Simulation summary

cubic NaInS2 in Fd-3m by PBE -> crystallographic density Dx 3.93 g/cc, E_hull (compound itself excluded from the hull) 14 meV atom⁻¹, cohesive energy of the solid 3.25 eV/atom
Pt2Te3 in Pmmn by optB86b-vdW -> mean atomic volume 28.4 Å^3/atom [measured: Pt2Te3 (R-3m): volume 23.54 Å³/atom (diffraction)]
rhombohedral CuAlF6 in R32 by PBE -> crystallographic density Dx 3.85 g/cc, E_hull (compound itself excluded from the hull) 50 meV atom⁻¹, cohesive energy of the solid 4.13 eV/atom
trigonal Mg2SnF6 in P-31m by r2SCAN -> formation energy from the elements -3.29 eV/atom
Zr3Ni2RhAl3 in P-62m by r2SCAN -> formation energy from the elements -0.74 eV/atom
rhombohedral DyScS3 in R32 by HSE06 (remark: 4f levels left out) -> calculated direct gap Eg^dir 3.12 eV
monoclinic PdVBr4 in P2/m by r2SCAN -> crystallographic density Dx 4.90 g/cc, E_hull (compound itself excluded from the hull) 40 meV atom⁻¹, cohesive energy of the solid 3.20 eV/atom, electronic DOS g(EF) 0.08 per eV per atom
FePO4 in P63 by r2SCAN+U -> maximum on-site magnetic moment 3.85 Bohr magnetons, spontaneous magnetization 0.00 T, energy change from FM to the most stable non-FM ordering -16 meV per magnetic atom [measured: FePO4 (Pnma): ordered moment 4.15 μB (for Fe, at 2 K, by neutron diffraction, on a powder)]
rhombohedral BiAlO3 in R3c by DD-RSH-CAM with spin-orbit coupling -> calculated bandgap 4.26 eV
tetragonal KLiS in P4/nmm by r2SCAN -> B0 31 GPa
orthorhombic EuMgPb in Pnma by r2SCAN -> crystallographic density Dx 7.29 g/cc, E_hull (compound itself excluded from the hull) -121 meV atom⁻¹, cohesive energy of the solid 2.83 eV/atom, electronic DOS g(EF) 0.28 per eV per atom
rhombohedral Co2Se3S in R-3 by r2SCAN -> crystallographic density Dx 6.56 g/cc, E_hull (compound itself excluded from the hull) 33 meV atom⁻¹, cohesive energy of the solid 3.67 eV/atom, electronic DOS g(EF) 0.28 per eV per atom
monoclinic VF4 (vanadium(IV) fluoride) in P21/c by r2SCAN+U+rVV10 -> maximum on-site magnetic moment 0.75 Bohr magnetons, spontaneous magnetization 0.00 T, energy change from FM to the most stable non-FM ordering -6 meV per magnetic atom
tetragonal Li3GaAs2 in I-42d by HSE06 -> calculated bandgap 1.79 eV
trigonal LiLuTeSe in P-3m1, start: r²SCAN by GW (G₀W₀@r2SCAN) -> calculated bandgap 1.77 eV
tetragonal Na2HgO2 in I4/mmm by an optimally tuned hybrid (PBE-based) -> tuned fraction of short-range exact exchange 24.0 %, ⟨r²⟩ − ⟨r⟩² of the Wannier function used for tuning 0.99 Å²